Pb2CrF7 (P21/c): calculated and measured properties

Volume: calculated: r2SCAN+U 14.3 Å³/atom | measured: 14.65 Å³/atom (293 K, diffraction)